Calculated properties

| compound | symmetry | case | theory | remark | result | measured |
|---|---|---|---|---|---|---|
| CuNiZr4 | I422 | - | HSE06 | - | formation enthalpy -0.2 eV/atom | - |
| PoGa2S4 | I4/m | biaxial ε_∥ = +2.4%, (001) plane | r2SCAN | - | E_strain 3.163 meV per atom; mean in-plane normal stress in the tension-positive convention 0.802 GPa | - |
| 1T-HfS2 | - | biaxial ε_∥ = +0.5%, (0001) plane | r2SCAN+D3(BJ) | - | E_strain 0.545 meV per atom; mean in-plane normal stress in the tension-positive convention 0.892 GPa | - |
| SnIr3Ti3Li3Si2 | Imm2 | biaxial ε_∥ = +0.75%, (100) plane | r2SCAN+D3(BJ)-ATM+SOC | - | E_strain 1.725 meV per atom; mean in-plane normal stress in the tension-positive convention 2.630 GPa | - |
| PdZn4Sr | P-6m2 | - | vdW-DF2 | - | computed energy band gap 0.0 eV | - |
| RbSrIrH6 | F-43m | - | WC | - | computed energy band gap 3.0 eV | - |
| Cu2TlBSe4 | I-4 | - | PBEsol | - | VRH shear modulus G 27.65 GPa; E_Hill 73.60 GPa; highest Γ-point phonon frequency of the simulation cell 517.5 cm-1; ΔE_mix vs. I-42d CuBSe2 and I-42d CuTlSe2 36.45 meV per atom; VRH Poisson's ratio 0.331; polycrystalline P-wave velocity 4.059 km s⁻¹ | - |
| AlCdInSc | Pmmm | - | TM | - | cell volume per atom 20 Å^3/atom | - |
| Cu2BaAs2 | P4/mmm | - | HSE06 | - | density of states within about 0.2 eV of the Fermi energy 0.306 states/eV per atom | - |
| CrSi | P213 | - | r2SCAN | - | density of states within about 0.2 eV of the Fermi energy 0.969 states/eV per atom; VRH shear modulus G 135.1 GPa; E_Hill 337.7 GPa; elastic stiffness constant C11 413.1 GPa; elastic stiffness constant C12 131.0 GPa; elastic stiffness constant C44 131.2 GPa | Young's modulus 269.78 GPa |
| L12 Ni3Cr | Pm-3m | +2% axial strain in the [001] direction | MEAM (force field) | - | E_strain 1.736 meV per atom; uniaxial stress σ (positive in tension) 2.557 GPa | - |
| AlMnRh2 | P4/mmm | - | WC | - | net magnetic moment μ 1.0 Bohr magnetons per atom | - |
| Sc2OS | R-3m | - | PBEsol | - | density of states within about 0.2 eV of the Fermi energy 0.229 states/eV per atom; mean carrier speed at the Fermi energy 2.842 10⁵ m/s; VRH shear modulus G 86.29 GPa; E_Hill 214.4 GPa; elastic stiffness constant C11 248.1 GPa; elastic stiffness constant C12 79.06 GPa | - |
| A15 Mo3Ge | Pm-3n | - | PBEsol+DMFT | - | highest long-lived on-site d-electron moment in the paramagnetic (PM) phase 0.073 μ_B; largest instantaneous d-shell magnetic moment 1.748 μ_B; quasiparticle mass renormalization 1.100 | - |
| GaZn2Ti3 | P4/mmm | biaxial ε_∥ = -0.75%, (001) plane | r2SCAN | without LO-TO splitting | highest optical phonon frequency at Γ 263 cm-1 | - |
| pyrite-type SnO2 | Pa-3 | +1% axial strain in the [111] direction | HSE06 | - | cell length a 5.095 Å; density 7.571 g/cm3; average distance from each atom to its closest neighbor 2.076 Å; smallest first-neighbour distance of tin 2.072 Å; first-shell Sn bond distance (max.) 2.092 Å; average Poisson strain -0.265 % | unstrained SnO2 (cassiterite (rutile type), P42/mnm): density 6.8 g/cm³ |
| MoN2 | P63/mmc | +0.8% axial strain in the [1-100] direction | RS-DDH | - | computed lowest direct bandgap 1.453 eV | - |
| GaZn2Y3 | P4/mmm | - | HSE06 | - | density of states within about 0.2 eV of the Fermi energy 0.576 states/eV per atom; VRH shear modulus G 40.05 GPa; E_Hill 99.18 GPa; elastic stiffness constant C11 94.98 GPa; elastic stiffness constant C12 45.03 GPa; elastic stiffness constant C13 48.50 GPa | - |
| Cr2SrF6 | P-31m | - | PET-OMat-S (machine-learned potential) | without LO-TO splitting | highest optical phonon frequency at Γ 405 cm-1 | - |
| AgBC4N4 | P-43m | - | HSE06+BSE | - | binding energy of the lowest zero-momentum exciton 1.908 eV; lowest bright exciton energy 4.280 eV; refractive index at 589 nm including excitonic effects 1.732 | - |
| Sc3MgO | Pmmm | - | SevenNet-l3i5 (machine-learned potential) | doubtful: it relaxed to a cell whose proportions differ from the given one's by over 8% | VRH shear modulus G 35.51 GPa; E_Hill 91.93 GPa; VRH Poisson's ratio 0.294; polycrystalline P-wave velocity 6.229 km s⁻¹; shear sound speed (polycrystalline) 3.363 km s⁻¹; Debye temperature Θ_D from the average sound velocity 422.3 K | - |
| NbTi | I4/mmm | - | HISS | - | cell volume per atom 17 Å^3/atom | - |
| Rh2CaO6 | P-31m | - | MACE-MPA-0 (machine-learned potential) | without LO-TO splitting | highest optical phonon frequency at Γ 572 cm-1 | - |
| In2ScN3 | P-3m1 | biaxial ε_∥ = -2.25%, (0001) plane | r2SCAN+rVV10 | - | computed lowest direct bandgap 1.712 eV | - |
| AuNb8 | I4/mmm | - | PET-OMat-S (machine-learned potential) | - | VRH shear modulus G 43.23 GPa; E_Hill 119.8 GPa; elastic stiffness constant C11 252.5 GPa; elastic stiffness constant C12 131.3 GPa; elastic stiffness constant C13 141.4 GPa; elastic stiffness constant C33 243.5 GPa | - |
| Ag2NaCsTe2 | P-3m1 | - | r2SCAN+D3(BJ) | - | cell volume per atom 30 Å^3/atom | - |
| IrFe5 | Cmmm | - | LDA | - | computed energy band gap 0.0 eV | - |
| Hg4MgSe4Te | I-4m2 | biaxial ε_∥ = +2.4%, (001) plane | PBEsol | - | min. optical phonon freq. at Γ (imag. as negative) 17.64 cm-1 | - |
| P8SeS3 | P1 | - | r2SCAN+D3(BJ) | - | cell volume per atom 22 Å^3/atom | - |
| AlGa4Sb5 | Imm2 | sheared by +4.5% between the [001] and [010] axes | MACE-MPA-0 (machine-learned potential) | without LO-TO splitting | highest optical phonon frequency at Γ 289 cm-1 | - |
| HfZrSi2O8 | I-4 | +1.2% biaxial strain in the (001) plane | PBEsol | without LO-TO splitting | highest optical phonon frequency at Γ 850 cm-1 | unstrained HfZrSi2O8 (alloy, I41/amd): highest zone-centre phonon 1014 cm⁻¹ (Raman spectroscopy) |
| Al2MgSr | R3m | - | HSE06 | - | computed energy band gap 0.0 eV | - |